{"formula": "Cu3VSe2Te2", "sg": "Cmm2", "case": "Cmm2 ordered phase", "xc": "DFT-HSE06", "calculated E_gap [eV]": 1.37}
{"formula": "VRu2Zn", "sg": "Fm-3m", "xc": "RPA@r²SCAN", "formation energy from the elements [eV per atom]": -0.24}
{"formula": "TiNi2Pt", "sg": "P4/mmm", "xc": "PET-OMat-S (machine-learned potential)", "formation energy from the elements [eV per atom]": -0.65}
{"formula": "ordered In0.625Ga0.375P", "sg": "C2/m", "xc": "DFT-r2SCAN", "formation energy from the elements [eV per atom]": -0.06}
{"formula": "Na2Se5", "sg": "C2/m", "case": "+0.75% shear strain between [001] and [010]", "xc": "GW (G0W0@HSE06)", "calculated E_gap [eV]": 1.47}
{"formula": "Zr2Ti3Ge4", "sg": "P21/c", "xc": "DFT-r2SCAN", "DOS within ~0.4 eV of EF [states/eV per atom]": 0.586}
{"formula": "Pb2Bi2S5", "sg": "P-3m1", "case": "P-3m1 order with 0% unlike pairs", "xc": "DFT-HSE06", "remark": "doubtful: it includes the strain energy of another functional's geometry", "energy per atom referenced to the P-3m1-ordered phase with 29% unlike pairs [meV atom⁻¹]": 187.1}
{"formula": "CaSrPBr", "sg": "R3m", "xc": "DFT-r2SCAN", "formation energy from the elements [eV per atom]": -1.85}
{"formula": "FeMn2Si2", "sg": "Immm", "xc": "DFT-HSE06", "remark": "doubtful: it relaxed to a cell whose proportions differ from the given one's by over 8%", "average volume per atom [Å³/atom]": 14.0}
{"formula": "ordered YP0.25Sb0.75", "sg": "Cmmm", "xc": "DFT-r2SCAN", "formation energy from the elements [eV per atom]": -1.48}
{"formula": "HgScAu", "sg": "P-62m", "xc": "DFT-r2SCAN", "density [g/cm3]": 12.26, "mean nearest-neighbour distance [Å]": 2.855, "cell parameter a [Å]": 7.813, "lattice parameter c [Å]": 3.401, "⟨dNN⟩ (Hg site, 12-fold coordination) [Å]": 3.083}
{"formula": "TiScBr6", "sg": "R-3", "xc": "DFT-PBEsol", "remark": "without LO-TO splitting", "highest phonon wavenumber at q = 0 (without LO–TO splitting) [1/cm]": 256}
{"formula": "Ca3Au2Zn2Sb4", "sg": "P-3m1", "xc": "PET-MAD-S 1.6 (machine-learned potential)", "compression modulus [GPa]": 50}
{"formula": "Cd4ZnGaN2", "sg": "P-6m2", "xc": "MS0", "DOS within ~0.2 eV of EF [states/eV per atom]": 0.317}
{"formula": "WFe3", "sg": "P4/mmm", "xc": "TPSS", "DOS within ~0.2 eV of EF [states/eV per atom]": 0.688, "mean carrier speed at the Fermi energy [10⁵ m/s]": 3.223, "spin polarization near EF [%]": 21.82, "largest atomic spin magnetic moment [μB]": 2.571}
{"formula": "Pb3Ge2Sn", "sg": "I-4m2", "xc": "DFT (LDA)", "DOS within ~0.2 eV of EF [states/eV per atom]": 0.258}
{"formula": "V2OH2F2", "sg": "C2/c", "case": "sheared by +1.2% between the [010] and [001] axes", "xc": "DFT-HSE06", "net magnetic moment μ [μB/atom]": 0.57}
{"formula": "RhIn3", "sg": "P42/mnm", "case": "biaxially strained by +2.25% in the (110) plane", "xc": "DFT-r2SCAN", "cell parameter a [Å]": 7.062, "lattice parameter c [Å]": 7.349, "density [g/cm3]": 8.112, "mean nearest-neighbour distance [Å]": 2.677, "shortest center-to-vertex distance in the In coordination polyhedron [Å]": 2.629, "longest In–X distance (X = first-shell neighbor) [Å]": 2.819, "lab value": "unstrained RhIn3 (P42/mnm): a = 6.983, c = 7.111 Å (single crystal, single-crystal XRD)"}
{"formula": "CaCu5-type lanthanum pentanickel", "sg": "P6/mmm", "xc": "DFT (LDA)", "calculated E_gap [eV]": 0.00, "lab value": "band gap 0 eV (a metal, no gap)"}
{"formula": "ordered PbHgSe0.5Te1.5", "sg": "P-4m2", "xc": "MS1", "formation energy from the elements [eV per atom]": -0.16}
{"formula": "CsZn2I5", "sg": "C2", "xc": "AM05", "remark": "doubtful: it includes the strain energy of another functional's geometry", "formation energy from the elements [eV per atom]": -0.93}
{"formula": "SrCaNI", "sg": "R-3m", "xc": "DFT-r2SCAN", "formation energy from the elements [eV per atom]": -1.40}
{"formula": "InGa2BP4", "sg": "R3m", "case": "using the InGa2BAs4 cell parameters", "xc": "DFT-PBEsol", "remark": "doubtful: the gap is so narrow that the bands may be crossed or inverted", "calculated smallest direct gap [eV]": 0.064}
{"formula": "NaLi2MoO4", "sg": "I-4", "xc": "DFT-r2SCAN", "density [g/cm3]": 3.306, "mean nearest-neighbour distance [Å]": 1.932}
{"formula": "Mg2AlSi2", "sg": "Immm", "case": "-0.8% [010] uniaxial strain", "xc": "DFT-PBEsol", "DOS within ~0.2 eV of EF [states/eV per atom]": 0.347, "ΔE vs. the undeformed cell [meV atom⁻¹]": 0.604, "uniaxial stress (tension positive) [GPa]": -1.425}
{"formula": "TaV2C2", "sg": "R-3m", "xc": "DFT-r2SCAN", "formation energy from the elements [eV per atom]": -0.63}
{"formula": "MgAgAlSe3", "sg": "Cc", "xc": "SevenNet-l3i5+D3(BJ) (machine-learned potential)", "isotropic shear modulus μ (Hill approximation) [GPa]": 14.01, "VRH Young's modulus [GPa]": 38.61, "ω_max(Γ) of the simulation cell [1/cm]": 382.9, "energy per atom referenced to the Cm-ordered phase with 71% unlike pairs [meV atom⁻¹]": -8.134, "Hill-averaged Poisson ratio": 0.378, "polycrystalline longitudinal sound velocity [km/s]": 4.022}
{"formula": "Nb4ZnC2As", "sg": "P-6m2", "case": "+1.5% biaxial strain in the (0001) plane", "xc": "MS-B86bl", "DOS within ~0.2 eV of EF [states/eV per atom]": 0.346}
{"formula": "In6GaN6Sb", "sg": "R3m", "xc": "r²SCAN-L", "calculated E_gap [eV]": 0.00}
{"formula": "NaNbSe2", "sg": "P-6m2", "xc": "LAK", "average volume per atom [Å³/atom]": 21.3, "lab value": "NaNbSe2 (P63/mmc): volume 20.10 Å³/atom (diffraction)"}
{"formula": "CaSnCd2O4", "sg": "Pm", "xc": "DFT-HSE06", "calculated E_gap [eV]": 0.64}
{"formula": "PtRh3Al", "sg": "Imm2", "xc": "DFT-PBEsol", "calculated E_gap [eV]": 0.00}